First-principles data

compound & space group & lab value & method & cell volume per atom [Å^3/atom] \\
\hline
LiBa2AgO4 & I4/mmm & - & r²SCAN+rVV10 & 16 \\
zinc thioaluminate & I-4 & ZnAl2S4 (Fd-3m): volume 17.88 Å³/atom (diffraction) & r²SCAN & 21 \\
Zr5ZnSb3 & P6_3/mcm & - & r²SCAN & 21 \\
zirconium monoarsenide & P6_3/mmc & - & r²SCAN & 20 \\
Ti2RuOs & Fm-3m & - & r²SCAN & 15 \\
zinc tin antimonide & I-42d & - & r²SCAN & 32 \\
NaLuS2 & R-3m & volume 21.69 Å³/atom (300 K, diffraction) & r²SCAN & 22 \\
Nb4SiTe4 & Pbam & - & r²SCAN & 28 \\
Ba5In5Bi & P-6m2 & - & r²SCAN & 37 \\
gallium selenide & P-6m2 & volume 24.14 Å³/atom (diffraction) & r²SCAN+rVV10 & 25 \\
V2OBr4 & C2/m & - & r²SCAN+rVV10 & 22 \\
KZn(SO4)Cl & P2_1 & - & r²SCAN & 18 \\